Computed values

Tl3SbTeSe2 (P21) by r2SCAN+rVV10 => computed E_gap 0.93 eV
VB (vanadium monoboride) (Fm-3m) by DFT-PBE => computed E_gap 0.00 eV; vs measured: VB (Cmcm): band gap = 0 eV (metallic, no gap)
BaWO4 (barium tungstate) (I-42m) by DFT-r2SCAN => computed E_gap 5.22 eV
ScZr3N5 (Cm) by DFT-HSE06 => computed E_gap 2.37 eV
KCuSe (P63/mmc) by DD-r2SCANH with spin-orbit coupling => computed E_gap 1.57 eV
RbLi2ScSb2 (P-3m1) by DFT-HSE06 => computed E_gap 0.98 eV
Ti2VC3 (I4/mmm) by DFT-PBE => computed E_gap 0.00 eV
La6N5F3 (R-3m) by DFT-HSE06 => computed E_gap 1.38 eV
SiH5SBr (Cm) by r2SCAN+rVV10 => computed E_gap 4.83 eV
Mn3CrPN5 (P21) by DFT-r2SCAN => computed E_gap 0.06 eV
LiC6I (P3m1) by DFT-HSE06 => computed E_gap 0.19 eV
Hg5SCl4 (P-1) by DFT-HSE06 => computed E_gap 2.98 eV
BeHF (P-1) by DFT-HSE06 => computed E_gap 7.30 eV
Ce2CdSb4 (P-4m2) by DFT-r2SCAN => computed E_gap 0.00 eV
TiRhP (F-43m) by DFT-HSE06 => computed E_gap 1.64 eV
LuAgCu4S4 (P2/c) by DD-r2SCANH with spin-orbit coupling => computed E_gap 1.72 eV
LuYV2O8 (I-4m2) by DFT-HSE06 => computed E_gap 4.49 eV
A-site-ordered perovskite YCu3Mn4O12 by DFT-r2SCAN => computed E_gap 0.00 eV
Li2ZnS2 (P-4m2) by r2SCAN+rVV10 => computed E_gap 3.33 eV
Tl2CdSnS4 (Pmma) by DFT-r2SCAN => computed E_gap 0.19 eV
NbIBr3 (Immm) by DFT-HSE06 => computed E_gap 1.71 eV
ordered CoSBr0.5Cl0.5 (Pmm2) by GW (G₀W₀@r2SCAN) => computed E_gap 0.57 eV
FePd5Si (P4/mmm) by DFT-r2SCAN => computed E_gap 0.00 eV
VMo2N3 (Pmn21) by DFT-PBE => computed E_gap 0.00 eV
MoAs3 (P21/m) by DFT-r2SCAN => computed E_gap 0.00 eV
RuSb2Te (Immm) by DFT-HSE06 => computed E_gap 0.00 eV; vs measured: RuSb2Te (skutterudite, Im-3): band gap = 1.2 eV
SrCaCr2O4 (P4/mmm) by DFT-HSE06 => computed E_gap 2.04 eV
K2PtBr4 (potassium tetrabromoplatinate(II)) (P4/mmm) by DFT-HSE06 => computed E_gap 2.81 eV
Sb2O3 (C2/c) by DFT-HSE06 => computed E_gap 3.25 eV; vs measured: Sb2O3 (senarmontite, Fd-3m): band gap = 4.2 eV
FeV2SbO8 (Cmmm) by r2SCAN+U => computed E_gap 1.05 eV
HgIn2Se4 (Fd-3m) by DFT-HSE06 => computed E_gap 0.38 eV; vs measured: HgIn2Se4 (I-4): band gap = 1.58 eV (experimental column of Table 2)
tetragonal lanthanum fluoride selenide by DFT-HSE06 => computed E_gap 1.93 eV; vs measured: band gap = 2.3 eV (powder, diffuse reflectance)